First-principles data

formula  symmetry  system  method  remark  result  expt.
YZnSn₂  P4/nmm  +1% isotropic strain within the (001) plane  MACE-MPA-0 (machine-learned potential)  -  volume 23.8 Å3/atom  -
InGaTe2  Pmn21  -  GGA-PBEsol  -  enthalpy of formation -0.23 eV atom⁻¹  -
BaZnSi3  I4mm  -  r²SCAN  -  phonon-limited in-plane resistivity ρ_ab at 300 K 14.67 μΩ·cm; ρ_ph(300 K) along c 129.0 μΩ·cm; electron-phonon coupling parameter 0.622; electron mean free path at 300 K 7.078 nm  -
Pd₃AgCu₂  P4/mmm  -  HISS+SOC  -  calculated band-gap energy 0.00 eV  -
NiAuTe  F-43m  -  r²SCAN  -  enthalpy of formation 0.03 eV atom⁻¹  -
Pb2TeI2  R-3m  -  LDA  -  enthalpy of formation -0.70 eV atom⁻¹  -
HfZrMoCu  P4mm  -  SevenNet-0 (machine-learned potential)  doubtful: it relaxed to a cell whose proportions differ from the given one's by over 8%; without LO-TO splitting  highest-frequency Γ mode without LO–TO splitting 146 cm-1  -
BN  F-43m  shear strain of +1.5% between the [110] and [001] directions  non-SCC DFTB (tight binding)  -  minimum optical phonon frequency ω_min at the Γ point (imaginary modes negative) 837.4 cm-1  -
MgPt₆Sn  P4/mmm  -  MACE-MPA-0 (machine-learned potential)  -  enthalpy of formation -0.50 eV atom⁻¹  -
CaPdAl₆  P4/mmm  -  vdW-DF-cx  -  volume 19.2 Å3/atom  -
CsMg4P3  P4/mmm  -  r²SCAN0  -  calculated minimum direct band gap 2.885 eV  -
TlGeSbI6  P312  -  GGA-PBEsol  without LO-TO splitting  highest-frequency Γ mode without LO–TO splitting 155 cm-1  -
MgHg₃SSe₂Te  Cm  -1.2% isotropic strain within the (100) plane  HSE  -  volume 28.8 Å3/atom  -
SnPbGe₃Si₃  Pm  -  HSE12s+SOC  -  volume 24.8 Å3/atom  -
KAlO2  Pna21  on the lattice of AgAlO2  HSE  -  minimum optical phonon frequency ω_min at the Γ point (imaginary modes negative) -79.51 cm-1  -
RhPtZnCd  Pmmm  -  PET-MAD-S 1.6 (machine-learned potential)  -  bulk elastic modulus 161 GPa  -
TiAlNb₂O₈  C222  -  AM05  -  near-Fermi-level density of states (DOS, window half-width ≈ 0.4 eV) 0.527 states/eV per atom  -
Ge₂SO₃  P2₁  -  SevenNet-0 (machine-learned potential)  -  bulk elastic modulus 22 GPa  -
CaTiO₃  Imma  -  r²SCAN50+SOC  -  calculated band-gap energy 7.18 eV  CaTiO3 (perovskite): band gap 3.5 eV (approximate value)
LaNiO₄  P-1  uniaxial [001] strain of +2%  PBEsol+SOC  -  near-Fermi-level density of states (DOS, window half-width ≈ 0.2 eV) 0.533 states/eV per atom; maximum site-projected spin moment 0.506 μB; max. abs. orbital moment on a single atom 0.076 μB  -
Ba₂RuRhSn₂  P-4m2  -  r²SCAN  -  bulk elastic modulus 37 GPa  -
orthorhombic NiGe  Pnma  uniaxial [010] strain of -1.5%  r²SCAN  -  lattice parameter along the a axis 5.331 Å; unit-cell parameter b 3.413 Å; cell parameter along the c axis 5.832 Å; D_calc 8.221 g/cm3; mean nearest-neighbour distance 2.325 Å; min. Ni–1NN distance 2.325 Å  NiGe (Pnma): a = 5.4, b = 3.45, c = 5.85 Å (powder, X-ray diffraction, on the paper's own axes)
K₃VS₂Se₂  Cmm2  -  LDA  doubtful: it includes the strain energy of another functional's geometry  enthalpy of formation -1.01 eV atom⁻¹  -
Ag₂SnSb₂  R-3m  in the Au₂SnSb₂ lattice  r²SCAN  -  mean nearest-neighbour distance 2.853 Å; avg. NN distance at the Ag site (6 neighbors) 2.856 Å  -
Ga₃BP₄  R3m  -  GGA-PBEsol  -  volume 17.9 Å3/atom  -
B₂Sc₃N₅  R3m  -  optPBE-vdW  -  enthalpy of formation -0.92 eV atom⁻¹  -
post-perovskite CaSnO₃  -  -  r²SCAN  -  lattice parameter along the a axis 3.124 Å; unit-cell parameter b 10.35 Å; cell parameter along the c axis 7.534 Å; D_calc 5.638 g/cm3; mean nearest-neighbour distance 2.124 Å  CaSnO3 (perovskite type, Pnma): density 5.572 g/cm³ (X-ray cell volume)
ZrSn₂S₄Se₂  P3m1  uniaxial [11-20] strain of +3%  HSE06+D3(BJ)  without LO-TO splitting  highest-frequency Γ mode without LO–TO splitting 358 cm-1  -
PtPbF6  R-3  -  N12  -  direction-averaged hole mass m_h (harmonic mean) 2.187 m₀  -
BaSr₂ZnSi₂O₈  P-3m1  -2.25% isotropic strain within the (11-20) plane  rigid-ion Morse (force field)  -  ΔE vs. the undeformed cell 9.080 meV atom⁻¹; mean in-plane stress (negative in compression) -5.080 GPa  -
HfMo₅Ga₂  P-4m2  in the HfCr₅Ga₂ lattice  HSE12s  -  calculated band-gap energy 0.00 eV  -
LaInSiGe  P3m1  -  MACE-MPA-0 (machine-learned potential)  -  bulk elastic modulus 62 GPa  -